Calculated properties

According to DFT (PBEsol), the (311) face of L12 Rh₃Nb (4.6 Å film) has a density of states within about 0.2 eV of the Fermi level of 1.160 states/eV per atom.

At the r2SCAN meta-GGA level, the (100) face of Zn₂CuAu [Pmmn] (8.8 Å film) shows a mean distance to the nearest neighbour of 2.633 Å, a distance between the film's outermost nuclei of 6.834 Å and a shortest distance between two atoms of 2.613 Å.

According to DFT (PBEsol), SnCoRh₂ [I4/mmm] has a volume of 14.2 Å³/atom.

At the DD-PBE0 level, Ba₃SiGe₂O₉ [R3̄m] shows a computed band gap of 4.15 eV.

At the PET-OMat-S (machine-learned potential) level, substitutional bismuth on the tin site in Sn₃Co₂RuSc₃ [P6̄2m] (1 in 9) shows a substitution energy of 0.67 eV.

According to DFT (PBEsol), a neutral Zn vacancy in CdZn2S3 [Imm2] (30-atom cell) (remark: doubtful: the moment doesn't fit the electron count, so bands are partly filled on this k-mesh) has a net spin moment of the cell of 0.626 μB and a largest spin moment on one atom of 0.090 μB.

At the r2SCAN meta-GGA level, a neutral missing cobalt atom in CoRhNb₂ [P4/mmm] (32-atom cell) shows a density of states within about 0.4 eV of the Fermi level of 0.980 states/eV per atom.

According to DFT (PBEsol), Ga substituting for Ge in CaNiGe [P4/nmm] (1 in 8) has a substitution energy of 0.41 eV.

According to r2SCAN+D3(BJ), a neutral missing sulfur atom (site 1 of 4) in Mo₃W₂S₄Se₆ [Cm] (30-atom cell, from the pure elements) has a formation energy of 3.38 eV.

At the r2SCAN meta-GGA level, substitutional hafnium on the yttrium site (next to 2 Pt, 1 S and 3 Se) in PtY₄Se₂S [P2/m] (1 in 16) shows a lattice constant a of 7.068 Å, a lattice constant b of 3.960 Å, a lattice constant c of 7.112 Å, a mean distance from the doped site to its 6 nearest neighbours of 2.783 Å and a change in volume per atom of -0.909 %.

At the DFT (PBEsol) level, a (110) film of Ta8Rh (about 14 Å thick, with V for the outermost Ta) shows a net magnetic moment of 0.18 μB/atom.

According to HSE06 hybrid DFT, a neutral missing aluminum atom (site 2 of 3) in Al₆CuPt [Pmmm] (32-atom cell) has a density of states within about 0.4 eV of the Fermi level of 0.328 states/eV per atom.

According to DFT (PBEsol), the (101) face of Ir₃Ge [I4/mcm] (8.8 Å film) has a density of states within about 0.2 eV of the Fermi level of 0.833 states/eV per atom.

At the DFT (PBEsol) level, a (100) film of Cd3Zn2S5 (about 8 Å thick ({110} on the underlying cubic axes)) shows an ionization energy of 6.00 eV.

According to DFT (PBEsol), a neutral missing nickel atom in NiHfY [P4/nmm] (24-atom cell, from the pure elements) has a formation energy of 2.16 eV.

According to DFT (PBEsol), MnCuRbS₂ [I4̄m2] has a volume of 20.7 Å³/atom.

According to DFT-LDA, the (110) face of Ge₂SbTe₄ [C2/m] (7.8 Å film) (remark: doubtful: it includes the strain energy of another functional's geometry) has a surface energy of 0.44 J/m2.

At the HSE06 hybrid DFT level, the (101) surface of Zr4CuAs [P4/mcc] (6.2 Å film) shows a density of states within about 0.2 eV of the Fermi level of 0.809 states/eV per atom.

At the GAM level, K2PdF3Br [Amm2] shows a mean electron effective mass of 1.27 m_e.

According to AM05, a neutral missing selenium atom in FeSeS [P2₁3] (24-atom cell) has a net spin moment of the cell of 0.088 μB and a largest spin moment on one atom of 0.050 μB.

At the rev-vdW-DF2 level, an isolated sheet of VWS₄ [Pmma] (1 layer) shows a cleavage energy of 0.42 J/m2.

According to r2SCAN meta-GGA, the (010) face of CrLaSe₃ [Pnma] (5.9 Å film) (remark: doubtful: it includes the strain energy of another functional's geometry) has a surface energy of 0.86 J/m2.

At the evGW0@PBEsol level, substitutional copper on the silver site in chalcopyrite GaAgSe₂ [I4̄2d] (1 in 10) shows a computed widest gap near the Fermi level of 0.942 eV and a computed gap between filled and empty levels of 0.942 eV. When undoped GaAgSe2 (I-42d) is measured, the band gap is 1.76 eV (powder, room-temperature reflectance).

According to DFT-LDA, the (101̄0) face of SnCo₃Nb₂ [P6₃/mmc] (4.3 Å film) has a density of states within about 0.2 eV of the Fermi level of 1.660 states/eV per atom and a largest spin moment on one atom of 0.858 μB.